With HSE06, we obtain for CdRb2GeTe4 (I-42m) (on the lattice of Cs2CdGeTe4) a computed smallest direct gap of 1.879 eV and a hole mass (harmonic mean over directions) of 0.803 m_e.
With MACE-MPA-0 (machine-learned potential), we obtain for Ba2AuN (barium gold nitride) (Cmcm) an elastic Debye temperature of 139.1 K.
With r2SCAN+D3(BJ), we obtain for Pt2SnS2Se4 (P3m1) (+2.4% uniaxial strain along [1-100]) (remark: doubtful: the average over energy may be far from the value at the Fermi level itself, and can even change the other way) a density of states within about 0.2 eV of the Fermi level of 0.098 states/eV per atom.
Calculations on CaIn2As (P4/mmm) with PET-MAD-S 1.6 (machine-learned potential) yield a lowest optical phonon at the zone centre (negative if imaginary) of -99.55 cm⁻¹.
With PET-OMAD-S+D3(BJ) (machine-learned potential), we obtain for C28H14O6 (P21/c) a volume of 9.6 Å³/atom. In the lab, C28H14O6 (P21/c) shows a volume of 10.24 Å³/atom (diffraction).
Calculations on cadmium aluminate (P2_1/m) (+2% biaxial strain in the (001) plane, other dimensions held) with PBEsol yield a mean electron effective mass of 0.32 m_e.
With PET-OMat-S (machine-learned potential), we obtain for intermetallic Ru3Pt2NiAl2 (P4/mmm) a lowest optical phonon at the zone centre (negative if imaginary) of 75.69 cm⁻¹.
Calculations on intermetallic HfPt7 (Fm-3m) with WC yield a computed band gap of 0.00 eV.
With PBEsol, we obtain for intermetallic Fe5Pt6Pd (Cmmm) (spins alternating (100) planes) a density of states within about 0.4 eV of the Fermi level of 1.346 states/eV per atom, a largest spin moment on one atom of 2.935 μB and an energy relative to the ferromagnetic start of 173.0 meV per Fe atom.
Calculations on intermetallic Sc3VRu4 (R-3m) with r2SCAN yield a formation energy of -0.56 eV/atom.
With LDA, we obtain for CaCoAgSi2 (calcium cobalt silver silicide) (I-4m2) (on the lattice of CaCoCuSi2) a net magnetic moment of 0.03 μB/atom.
With HSE06, we obtain for SrAuPb2Ge (strontium gold lead germanide) (I4mm) (remark: doubtful: it includes the strain energy of another functional's geometry) a formation energy of -0.32 eV/atom.
Calculations on SnGa4Sb2Se (I-42m) with HSE12s yield a computed smallest direct gap of 0.671 eV and a hole mass (harmonic mean over directions) of 0.109 m_e.
With PBEsol+D3(BJ), we obtain for SnZnSe2 (tin zinc selenide) (P3m1) a formation energy of -0.34 eV/atom.
With PBEsol+D3(BJ), we obtain for Na9PTe3 (Pm-3m) a shear modulus (Hill average) of 14.82 GPa, a Young's modulus (Hill average) of 37.56 GPa, an elastic constant C11 of 39.98 GPa, an elastic constant C12 of 20.34 GPa and an elastic constant C44 of 19.53 GPa.
With SevenNet-0 (machine-learned potential), we obtain for intermetallic Y2Pt3Pd3 (Pmmm) (+1% biaxial strain in the (001) plane) a volume of 17.8 Å³/atom.
Calculations on cubic SnTiO3 (Pm-3m) (started as Pm-3m) with PBEsol (remark: doubtful) yield a mean electronic relative permittivity of 9.558 and a long-wavelength refractive index (mean over directions) of 3.092.
With PBEsol, we obtain for BaZrTi2O7 (barium zirconium titanium oxide) (C2) a shear modulus (Hill average) of 37.00 GPa, a Young's modulus (Hill average) of 98.03 GPa, a Poisson's ratio (Hill average) of 0.325, a longitudinal speed of sound in a polycrystal of 5.721 km/s and a transverse speed of sound in a polycrystal of 2.915 km/s.
With r2SCAN+rVV10, we obtain for CdPb3SSe3 (Imm2) (+1% uniaxial strain along [100]) a longest distance from S to its first shell of neighbours of 2.926 Å and a mean transverse strain of -0.247 %.
Calculations on CS14 (R-3m) (at 8 GPa) with HSE06+D3 yield a lattice constant a of 9.704 Å, a lattice constant c of 10.57 Å, a density of 2.662 g/cm³, a mean distance to the nearest neighbour of 1.921 Å, a shortest distance from S to its first shell of neighbours of 1.537 Å and a longest distance from S to its first shell of neighbours of 2.017 Å. As measured, CS14 (R-3m) at ambient pressure has a = 10.668, c = 11.551 Å (diffraction).
With SOGGA, we obtain for TaNb2Mo4 (R3m) (remark: doubtful: it includes the strain energy of another functional's geometry) a formation energy of 0.32 eV/atom.
With rSCAN, we obtain for hafnium monosilicide (F-43m) (remark: doubtful: it includes the strain energy of another functional's geometry) an energy relative to the Pnma structure of 1309 meV/atom.
With LDA, we obtain for MnFe5GeGa (Amm2) a net magnetic moment of 1.28 μB/atom.
Calculations on H2GaCl5 (P1) with LDA yield a computed smallest direct gap of 4.246 eV.